Calculated properties

Crystal, Case, experiment, Method, Cell volume per atom [Å³/atom]
defect chalcopyrite cadmium gallium selenide, -2% isotropic strain within the (001) plane, unstrained CdGa2Se4 (I-4): volume = 25.28 Å³/atom (diffraction), DFT-PBEsol, 24.8